Simulation summary

| Crystal | Space group | System | Theory | Remark | Result | experiment |
|---|---|---|---|---|---|---|
| Fe₂SrOSe₂ | Pmmn | - | B3LYP | not the ground state | largest local magnetic moment (spin contribution) 3.363 μ_B | ordered moment = 3.5 μB (for Fe, 10 K, neutron powder diffraction) |
| VTiO₄ | Pmma | (110)-oriented surface, 5.3 Å thick | HSE06 hybrid DFT | - | largest local magnetic moment (spin contribution) 1.423 μ_B | - |
| Ga₃U | Pm3̄m | Cd_Ga, 1 out of 24 | HSE06 hybrid DFT | doubtful: the result may have an error that comes from the set-up or the analysis | largest local magnetic moment (spin contribution) 2.338 μ_B | - |
| VBaAs₂O₈ | C2/m | (100)-oriented surface, 4.1 Å thick | HSE06 hybrid DFT | - | largest local magnetic moment (spin contribution) 0.579 μ_B | - |
| trirutile NiSb₂O₆ | - | (100)-oriented surface, 7.0 Å thick | r2SCAN meta-GGA | - | largest local magnetic moment (spin contribution) 1.683 μ_B | - |
| CrPO5 | Cc | - | WC | - | largest local magnetic moment (spin contribution) 0.983 μ_B | - |
| cubic Y₂O₃ | - | W_Y (site 2 of 2), 1 out of 16 | DFT (PBEsol) | doubtful: differences from other cells or methods may come from unequal k-meshes, smearings or other settings | largest local magnetic moment (spin contribution) 1.488 μ_B | - |
| Ga₂Al₂Mn₃YO₁₂ | C2/m | - | r2SCAN+rVV10 | not the ground state | largest local magnetic moment (spin contribution) 3.462 μ_B; E_mix (ref. YMn₃Al₄O₁₂ and YMn₃Ga₄O₁₂, both Im3̄) 3.674 meV per atom | - |
| V₂MgO₅ | Cmcm | - | DFT (PBEsol) | - | largest local magnetic moment (spin contribution) 0.739 μ_B | - |
| CdMn2Br6 | P-31m | sheet, 2 layers | r2SCAN+rVV10 | - | largest local magnetic moment (spin contribution) 4.613 μ_B | - |
| karrooite (MgTi2O5) | Cmcm | Ta substituting for Mg, 1 in 6 | r2SCAN meta-GGA | - | largest local magnetic moment (spin contribution) 0.434 μ_B | - |
| BiMnAsO₅ | P1̄ | - | SCAN+rVV10 | - | largest local magnetic moment (spin contribution) 4.526 μ_B | - |
| Cr₂CuSe₄ | Fd3̄m | - | HSE06 hybrid DFT | - | largest local magnetic moment (spin contribution) 3.100 μ_B | ordered moment = 2.8079 μB (spinel, for Cr, 4.2 K, B site) |
| VPO₄F | P1̄ | - | r2SCAN+rVV10 | - | largest local magnetic moment (spin contribution) 0.890 μ_B | - |
| Mn₃Rb₂O₄ | P1̄ | - | r2SCAN+rVV10 | not the ground state | largest local magnetic moment (spin contribution) 4.167 μ_B | - |
| Rb2Co2NiS4 | Fmmm | - | DFT (PBEsol) | - | largest local magnetic moment (spin contribution) 0.898 μ_B | - |